AuGaTe₂ (P-3m1, #164) by LDA → volume 23.6 Å³ per atom
MgTiO₃ (R3m, #160) by PBE → volume 12.1 Å³ per atom; vs observed: MgTiO3 (R-3): volume 10.25 Å³/atom (diffraction)
Co₃Ni₂Si₁₀ (R-3m, #166) by MACE-MPA-0 (machine-learned potential) → volume 13.1 Å³ per atom
Pb4S2SeTe (Pm) by rev-vdW-DF2 → volume 29.7 Å³ per atom